Computed values

orthorhombic VNb₂C₂ in Immm by r2SCAN => mean atomic volume 12 Å3/atom
rhombohedral PdNiO₂ in R-3m by TM => mean atomic volume 11 Å3/atom
rhombohedral CdHg₃S₃Se in R3m by PBEsol => mean atomic volume 26 Å3/atom
Cu2Co in P-3m1 by SevenNet-l3i5 (machine-learned potential) => mean atomic volume 12 Å3/atom
Cd3SbBr3 in Pm by MACE-MPA-0 (machine-learned potential) => mean atomic volume 39 Å3/atom
RbNaS in F-43m by PET-MAD-S 1.6 (machine-learned potential) => mean atomic volume 32 Å3/atom [expt.: RbNaS (P4/nmm): volume 27.78 Å³/atom (diffraction)]
orthorhombic Si₅C in Imm2, at 6 GPa by Tersoff (force field) (remark: doubtful: it relaxed to a cell whose proportions differ from the given one's by over 8%) => mean atomic volume 15 Å3/atom
rhombohedral MgSi₂ in R-3m by r2SCAN => mean atomic volume 19 Å3/atom
Ti3Pd in I4/mmm by rev-vdW-DF2 => mean atomic volume 16 Å3/atom
monoclinic Ti₂TaNbCu₈ in C2/m, +1% biaxial strain in the (010) plane by HSE06 => mean atomic volume 14 Å3/atom
hexagonal AgCu₂Sn₂ in P-6m2 by rVV10 => mean atomic volume 21 Å3/atom
rhombohedral Ca₂Co₃Au in R-3m, -2% biaxial strain in the (10-10) plane by HISS (remark: doubtful: this method may have relaxed the cell to another structure than the given one) => mean atomic volume 19 Å3/atom
triclinic antimony(III) bromide in P-1, at 3 GPa by SevenNet-l3i5+D3(BJ) (machine-learned potential) => mean atomic volume 29 Å3/atom [expt.: SbBr3 (P212121) at ambient pressure: volume 34.39 Å³/atom (diffraction)]
hexagonal InYAl in P6₃/mmc by r2SCAN => mean atomic volume 23 Å3/atom
fluorite-type germanium(IV) oxide by HSE06 => mean atomic volume 9 Å3/atom [expt.: GeO2 (P42/mnm): volume 9.26 Å³/atom (diffraction)]
cubic MgRuNiAl in F-43m by HSE06 => mean atomic volume 13 Å3/atom